DFT results

Mg6As3P (P-3m1), temperature: 300 by r2SCAN+rVV10 -> lattice thermal conductivity along the c axis at room temperature (BTE, r2SCAN) 1.39 W m-1 K-1
monoclinic Li₈ZrW₆N₁₂ (C2/m, monoclinic), temperature: 300 by r²SCAN -> lattice thermal conductivity along the c axis at room temperature (BTE, r2SCAN) 6.47 W m-1 K-1
trigonal GaGeCN (P3m1, trigonal), temperature: 300 by r²SCAN -> lattice thermal conductivity along the c axis at room temperature (BTE, r2SCAN) 162.77 W m-1 K-1
ZnGa2GeN4 (I-42m), temperature: 300 by r2SCAN+rVV10 -> lattice thermal conductivity along the c axis at room temperature (BTE, r2SCAN) 95.75 W m-1 K-1, increase in lattice thermal conductivity on isotopic purification at room temperature (dispersion-corrected r2SCAN) 11.2 %
rosiaite-type calcium metaantimonate, temperature: 300 by r²SCAN -> lattice thermal conductivity along the c axis at room temperature (BTE, r2SCAN) 6.11 W m-1 K-1
tetragonal Hg₂CdZnTe₄ (P4̄2m, tetragonal), temperature: 300 by r2SCAN+rVV10 -> lattice thermal conductivity along the c axis at room temperature (BTE, r2SCAN) 0.65 W m-1 K-1
half-Heusler TaFeSb, temperature: 300 by r²SCAN -> lattice thermal conductivity along the c axis at room temperature (BTE, r2SCAN) 31.02 W m-1 K-1 [expt.: thermal conductivity 8.8 W/(m K) (polycrystal, 295 K, laser flash)]
orthorhombic RaBaCe₂As₄ (Imma, orthorhombic), temperature: 300 by r2SCAN+rVV10 -> lattice thermal conductivity along the c axis at room temperature (BTE, r2SCAN) 3.89 W m-1 K-1
rhombohedral CaTiTa₃V₂Co₂Ru₄Sb₇ (R3m, rhombohedral), temperature: 300 by r²SCAN -> lattice thermal conductivity along the c axis at room temperature (BTE, r2SCAN) 2.78 W m-1 K-1
BiScSe3 (R3m), temperature: 300 by r2SCAN+rVV10 -> lattice thermal conductivity along the c axis at room temperature (BTE, r2SCAN) 1.23 W m-1 K-1
3R-copper gallium oxide, temperature: 300 by r²SCAN -> lattice thermal conductivity along the c axis at room temperature (BTE, r2SCAN) 42.72 W m-1 K-1
tetragonal Al₂SiS (I4̄2d, tetragonal), temperature: 300 by r²SCAN -> lattice thermal conductivity along the c axis at room temperature (BTE, r2SCAN) 23.77 W m-1 K-1
tetragonal ScSnSbO₆ (P4₂nm, tetragonal), temperature: 300 by r²SCAN -> lattice thermal conductivity along the c axis at room temperature (BTE, r2SCAN) 29.06 W m-1 K-1, r2SCAN gain in phonon thermal conductivity at room temperature with all elements monoisotopic 2.5 %
orthorhombic NaSrLaZn₃O₆ (P2₁2₁2₁, orthorhombic), temperature: 300 by r²SCAN -> lattice thermal conductivity along the c axis at room temperature (BTE, r2SCAN) 1.96 W m-1 K-1
ScSbTe3 (R3m), temperature: 300 by r2SCAN+rVV10 -> lattice thermal conductivity along the c axis at room temperature (BTE, r2SCAN) 1.21 W m-1 K-1
cubic Ca₆Sn₂NH (Fm3̄m, cubic), temperature: 300 by r²SCAN -> lattice thermal conductivity along the c axis at room temperature (BTE, r2SCAN) 3.79 W m-1 K-1
monoclinic ZnInAl₂As₃Se (Pm, monoclinic), temperature: 300 by r²SCAN -> lattice thermal conductivity along the c axis at room temperature (BTE, r2SCAN) 10.27 W m-1 K-1
Ba2ZnN2 (I4/mmm), temperature: 300 by r²SCAN -> lattice thermal conductivity along the c axis at room temperature (BTE, r2SCAN) 3.22 W m-1 K-1
rhombohedral BiScS₃ (R3m, rhombohedral), temperature: 300 by r2SCAN+rVV10 -> lattice thermal conductivity along the c axis at room temperature (BTE, r2SCAN) 1.69 W m-1 K-1
IrPS (P213), temperature: 300 by r²SCAN -> lattice thermal conductivity along the c axis at room temperature (BTE, r2SCAN) 50.62 W m-1 K-1
tetragonal Hg₃ZnS₄ (I4̄2m, tetragonal), temperature: 300 by r2SCAN+rVV10 -> lattice thermal conductivity along the c axis at room temperature (BTE, r2SCAN) 0.40 W m-1 K-1
trigonal MgBe₁₃Te₁₄ (P3, trigonal), temperature: 300 by r²SCAN -> lattice thermal conductivity along the c axis at room temperature (BTE, r2SCAN) 31.26 W m-1 K-1
MgCd2ZnSb4 (Pc), temperature: 300 by r²SCAN -> lattice thermal conductivity along the c axis at room temperature (BTE, r2SCAN) 1.35 W m-1 K-1
MgGa12O19 (R-3), temperature: 300 by r²SCAN -> lattice thermal conductivity along the c axis at room temperature (BTE, r2SCAN) 6.88 W m-1 K-1
rhombohedral GeSiAs (R3̄m, rhombohedral), temperature: 300 by r2SCAN+D4 -> lattice thermal conductivity along the c axis at room temperature (BTE, r2SCAN) 3.37 W m-1 K-1
rhombohedral CaScAsSe (R3m, rhombohedral), temperature: 300 by r²SCAN -> lattice thermal conductivity along the c axis at room temperature (BTE, r2SCAN) 7.86 W m-1 K-1
orthorhombic zinc metagermanate (ZnGeO₃) (Pca2₁, orthorhombic), temperature: 300 by r²SCAN -> lattice thermal conductivity along the c axis at room temperature (BTE, r2SCAN) 5.31 W m-1 K-1
orthorhombic PtTiO₄ (Cmmm, orthorhombic), temperature: 300 by r²SCAN -> lattice thermal conductivity along the c axis at room temperature (BTE, r2SCAN) 36.88 W m-1 K-1
monoclinic NaLiBa₂B₂S₆ (P2₁/c, monoclinic), temperature: 300 by r²SCAN -> lattice thermal conductivity along the c axis at room temperature (BTE, r2SCAN) 0.73 W m-1 K-1
tetragonal KTlIn₂Se₄ (I422, tetragonal), temperature: 300 by r2SCAN+rVV10 -> lattice thermal conductivity along the c axis at room temperature (BTE, r2SCAN) 1.91 W m-1 K-1
hexagonal SrBe₄ZrO₇ (P6₃mc, hexagonal), temperature: 300 by r²SCAN -> lattice thermal conductivity along the c axis at room temperature (BTE, r2SCAN) 7.27 W m-1 K-1, phonon thermal conductivity divided by linear expansion coefficient at room temperature from r2SCAN 1.19 MW/m
tetragonal LiMg₂AlS₄ (I4̄2m, tetragonal), temperature: 300 by r²SCAN -> lattice thermal conductivity along the c axis at room temperature (BTE, r2SCAN) 21.09 W m-1 K-1